DFT results

crystal	symmetry	case	observed	method	remark	volume [Å³/atom]
Mo2GaC MAX phase	P63/mmc	-1.6% uniaxial strain along [0001]	-	MS0	-	13.1
F4Sn	C2/c, #15	at 4 GPa	F4Sn (I4/mmm) at ambient pressure: volume 13.01 Å³/atom (diffraction)	HSE06+D3	-	10.9
Cu3SbTe4	Fmm2	I-4 order	-	PET-OMat-S (machine-learned potential)	-	28.6
Hf3PtS2Se6	P2/m	-	-	MACE-MPA-0+D3(BJ) (machine-learned potential)	-	22.7
NbO8Sc2Ta	P2, #3	-	-	PBEsol	-	11.6
alpha-Br3CsPb	-	-3% uniaxial strain along [001]	unstrained Br3CsPb (Pm-3m): volume 40.45 Å³/atom (diffraction)	r2SCAN	-	40.8
F6MgMo	P-31c, #163	-1.6% biaxial strain in the (0001) plane	-	r2SCAN	-	12.4
C2CsPtRb	P3m1, #156	-	-	LDA	-	25.8
Sc3HfN4	Cmmm	-1% uniaxial strain along [001]	-	MACE-MPA-0 (machine-learned potential)	-	11.4
CoGe2Pb3Sc3	P-62m, #189	-	-	PBEsol	-	20.6
Ge3La2Pt2Si	Amm2, #38	+3% uniaxial strain along [001]	-	PET-OMat-S (machine-learned potential)	-	21.2
Ge3SeTe2	Immm, #71	-	-	r2SCAN	-	25.1
Sc3GaAl3N7	R3m	+1% uniaxial strain along [1-100]	-	r2SCAN	-	9.8
BrCa4HN2	R-3m, #166	-	-	SevenNet-l3i5 (machine-learned potential)	-	18.5
ordered Sc0.75Al0.25N	Cmmm, #65	-	-	PBEsol	-	10.5
TaW7	P4/mmm, #123	-1% biaxial strain in the (100) plane	-	r2SCAN	-	16.0
GeTe3Tl	P21/m, #11	at 1.5 GPa	-	PBEsol	doubtful: the cells may differ in a second way, such as a distortion that only some of them made, so their differences needn't come from the stated change	28.2
GeNbSi2W2	Amm2, #38	-	-	r2SCAN	-	15.0
SnPt3S4Se4	P3m1	at 0.5 GPa	-	GFN1-xTB (tight binding)	-	17.4
Co4MoRhRuTa	Amm2, #38	-1.5% uniaxial strain along [100]	-	MACE-MPA-0 (machine-learned potential)	-	12.7
F6IrO2P	Cmmm, #65	-	-	HSE06+D3	-	13.5
LaSi2Zn	P21/m, #11	+0.75% uniaxial strain along [100]	-	BEEF-vdW	-	20.3
Ge2SbScTe5	P3m1, #156	-	-	r2SCAN+rVV10	-	29.1
In4NSb3	I222	-	-	PBEsol	-	23.5